Calculated properties

Task: estimate the optB88-vdW result for hexagonal perovskite CsMgCl3 ((0001) biaxial strain, ε = -4.5%).
Answer: cell volume per atom 25.4 Å³/atom

Q: What does GFN1-xTB (tight binding) give for TaW3S8 in #25 ((010) biaxial strain, ε = +2%)?
A: The cell volume per atom is 17.4 Å³/atom.

Q: What does LDA give for Ge7Sn in #156 ((0001) biaxial strain, ε = +3%)?
A: The cell volume per atom is 24.7 Å³/atom.

Task: estimate the PET-OMAD-S (machine-learned potential) result for rock-salt PbSe in Fm-3m (-1% uniaxial strain along [111]).
Answer: cell volume per atom 28.4 Å³/atom
Measurements on unstrained PbSe (Fm-3m) find a volume of 28.45 Å³/atom (120 K, diffraction).